Simulation summary

HgPt17S36 (P-3m1); HSE06+D3; volume: 16.8 Å³/atom
YZrN2 (R-3m); GGA-PBEsol; volume: 12.9 Å³/atom
MgAl12 (R-3); r²SCAN; volume: 16.3 Å³/atom
Ca4Ga4Al2O12(O2) (Cm); HSE; volume: 15.4 Å³/atom
LuPt2Cu (P4/mmm); r²SCAN; volume: 16.1 Å³/atom
Bi3InTe6 (R3m); r²SCAN+rVV10; volume: 34.2 Å³/atom
NiIr3Si4 (Pm); r²SCAN; volume: 13.8 Å³/atom
Hf3Os2Ag2 (I4/mmm); GGA-PBEsol; volume: 17.2 Å³/atom
La10Bi8O27 (P1); HSE; volume: 18.2 Å³/atom
AuCu3-type lanthanum tristannide; r²SCAN; volume: 27.7 Å³/atom; vs measured: volume = 27.17 Å³/atom (diffraction)
indium nitride (P42/mnm); r²SCAN; volume: 16.3 Å³/atom; vs measured: InN (P63mc): volume = 15.39 Å³/atom (diffraction)
CdGa15As15Po (Cm); r²SCANh; volume: 23.4 Å³/atom
Zn4B6O12Te (I-43m); r²SCAN; volume: 10.1 Å³/atom
magnesium selenide (Pa-3); r²SCAN+rVV10; volume: 24.0 Å³/atom
MnCo3NiAl5 (R3m); r²SCAN; volume: 12.1 Å³/atom
cobalt(III) phosphate (Cmcm); r²SCAN; volume: 10.6 Å³/atom
Zr6In3C4 (P63/mmc), no spin; r²SCAN; volume: 17.1 Å³/atom
YWN3 (Pnma); r²SCAN; volume: 14.8 Å³/atom
Sr16W7PoO40 (P1); r²SCANh; volume: 13.9 Å³/atom
tetragonal tantalum oxyphosphate; r²SCAN; volume: 11.9 Å³/atom; vs measured: TaO(PO4) (P21/c): volume = 14.08 Å³/atom (diffraction)
Bi8Ga14ZrRuO36 (P2); r²SCANh; volume: 13.2 Å³/atom
Ba3Sn2(BO3)3Br (C2221); r²SCAN+rVV10; volume: 16.4 Å³/atom
PtAuGaSi (Pmn21); r²SCAN; volume: 16.4 Å³/atom
Fe4CoP4 (Cm); r²SCAN; volume: 12.7 Å³/atom